How well do first-principles methods describe C18H12CoN2S2 (P21/c)?

Volume. Experiment gives 9.95 Å³/atom (138 K, diffraction) and 10.17 Å³/atom (245 K, diffraction). Calculations give 9.74 Å³/atom with r2SCAN+rVV10.